{"compound": "ZrSiO4", "space_group": "P4/nbm", "method": "DFT-PBEsol", "calculated energy gap [eV]": 3.45, "experiment": "ZrSiO4 (I41/amd): band gap = 7.1 eV (estimate from synchrotron-excited luminescence spectra)"}
{"compound": "corundum V2O3", "space_group": "R-3c", "system": "-2% biaxial strain in the (10-10) plane", "method": "DFT-PBEsol", "calculated energy gap [eV]": 0.00, "experiment": "unstrained V2O3 (monoclinic, antiferromagnetic insulator, C2/c): band gap = 0.75 eV (single crystal, optical conductivity)"}
{"compound": "La3FeAl2O9", "space_group": "P4/mmm, No. 123", "method": "vdW-DF", "calculated energy gap [eV]": 0.00}
{"compound": "GeTiCSn", "space_group": "Pmm2, No. 25", "system": "lattice fixed to that of GeSiCSn", "method": "LAK", "calculated energy gap [eV]": 0.00}
{"compound": "Ag2Cu3Al3", "space_group": "C2/m", "method": "vdW-DF-cx", "calculated energy gap [eV]": 0.00}
{"compound": "RuGe2", "space_group": "Fm-3m, No. 225", "method": "r2SCAN+rVV10", "calculated energy gap [eV]": 0.00}
{"compound": "AlSb", "space_group": "F-43m, No. 216", "method": "DFT-PBE", "calculated energy gap [eV]": 1.24, "experiment": "band gap = 1.6 eV (sphalerite, 298 K)"}
{"compound": "β-Sn3N4", "space_group": "P63/m, No. 176", "method": "mBJ", "calculated energy gap [eV]": 0.99, "experiment": "Sn3N4 (γ, spinel, Fd-3m): band gap = 1.6 eV (direct, approximate)"}
{"compound": "ordered CdS0.8Se0.2", "space_group": "I-4m2, No. 119", "method": "DFT (LDA)", "calculated energy gap [eV]": 0.98}
{"compound": "B2 CuPd", "space_group": "Pm-3m, No. 221", "system": "-2% (001) biaxial strain", "method": "AM05", "calculated energy gap [eV]": 0.00, "experiment": "unstrained CuPd (Pm-3m): band gap = 0 eV (metallic, no gap)"}
{"compound": "GaSb", "space_group": "P4/mmm", "system": "at 3 GPa", "method": "DFT-r2SCAN", "calculated energy gap [eV]": 0.00, "experiment": "GaSb (zincblende, F-43m) at ambient pressure: band gap = 0.7 eV (300 K)"}
{"compound": "SnGe2SeTe2", "space_group": "P3m1, No. 156", "method": "HSE06@PBE", "calculated energy gap [eV]": 0.51}